HSE predicts that Al$_2$CdLaZn [I$\bar{4}$m2] has a formation energy of -0.43 eV/atom.
r²SCAN predicts that CuGePO [R3m] has a formation energy of -0.49 eV/atom.
r²SCAN gives Zr2Al3Ge [Pmm2] a formation energy of -0.41 eV/atom.
GGA-PBEsol gives Li2RuBr6 [R-3] (remark: doubtful: it includes the strain energy of another functional's geometry) a formation energy of -0.98 eV/atom.
r2SCAN+SOC predicts that C$_4$HfMo$_2$V [P4/mmm] has a formation energy of -0.33 eV/atom.
SCAN gives ZrRhAuZn [I-4m2] (remark: doubtful: it includes the strain energy of another functional's geometry) a formation energy of -0.69 eV/atom.
r2SCAN+D3(BJ)-ATM gives F$_5$K$_2$MoO [I4mm] a formation energy of -2.88 eV/atom.
r²SCAN gives Sc2MgS4 [R3m] a formation energy of -1.92 eV/atom.
rev-vdW-DF2 gives CGaTaZr [P$\bar{3}$m1] (remark: doubtful: it includes the strain energy of another functional's geometry) a formation energy of -0.67 eV/atom.
AM05 predicts that Ag$_5$Pd [R32] (remark: doubtful: it includes the strain energy of another functional's geometry) has a formation energy of -0.02 eV/atom.
GGA-PBEsol predicts that HfPdRh$_2$ [P4/mmm] has a formation energy of -0.75 eV/atom.
PBEsol+D3 predicts that As$_2$Cs$_2$Ga$_2$O [C2/m] has a formation energy of -0.88 eV/atom.
MS1 predicts that tetragonal zirconia has a formation energy of -3.59 eV/atom. In experiments on ZrO2 (monoclinic, P21/c), the formation enthalpy is -258.5 kcal/mol (298 K).
r²SCAN gives AgCaCuIn [F$\bar{4}$3m] a formation energy of -0.21 eV/atom.
r²SCAN predicts that SrPt5 [P6/mmm] has a formation energy of -0.60 eV/atom.
MACE-MPA-0 (machine-learned potential) gives WRu2 [P-1] (remark: doubtful) a formation energy of 0.14 eV/atom.
HSE gives FK$_2$O$_3$Sb [I4mm] a formation energy of -1.86 eV/atom.
r2SCAN+SOC gives ordered Cd$_{0.25}$Zn$_{0.75}$Se$_{0.75}$Te$_{0.25}$ [R3m] (remark: doubtful: it includes the strain energy of another functional's geometry) a formation energy of -0.73 eV/atom.
PET-MAD-S 1.6 (machine-learned potential) predicts that Rb2CdF4 [I4/mmm] has a formation energy of -2.79 eV/atom.
PET-OMat-S (machine-learned potential) gives Ti4C3 [R3m] a formation energy of -0.77 eV/atom.
r²SCAN gives ScTi$_2$Zn$_6$ [P6/mmm] a formation energy of -0.27 eV/atom.
HSE06+D3(BJ) predicts that W2ReS5Te [Cm] has a formation energy of -0.69 eV/atom.
SCAN gives La2Au [P-3m1] a formation energy of -0.56 eV/atom.
LDA predicts that Br$_4$Cs$_2$InTl [P2/m] has a formation energy of -1.43 eV/atom.
r²SCAN predicts that AsMg$_2$PSr [P3m1] (1/1 superlattice) has a formation energy of -1.15 eV/atom.
LDA predicts that MgLaNi2Ge2 [P-3m1] has a formation energy of -0.64 eV/atom.
HSE gives MgCd4Se2Te3 [R3m] a formation energy of -0.74 eV/atom.
vdW-DF2 predicts that Sn2ZrSe6 [R-3] has a formation energy of -0.57 eV/atom.
MACE-MPA-0 (machine-learned potential) predicts that CaCuLa$_2$Sr [P4/mmm] has a formation energy of 0.06 eV/atom.
LDA gives AuGaTi [F$\bar{4}$3m] a formation energy of -0.47 eV/atom.
r²SCAN gives germanium disulfide [Ibam] (remark: doubtful: it relaxed to a cell whose proportions differ from the given one's by over 8%) a formation energy of -0.40 eV/atom. In the lab, GeS2 (P21/c) shows a formation enthalpy of -125 kJ/mol, or -0.431 eV per atom (at 298 K, by fluorine bomb calorimetry).
GGA-PBEsol gives WCoIr [Imm2] a formation energy of -0.13 eV/atom.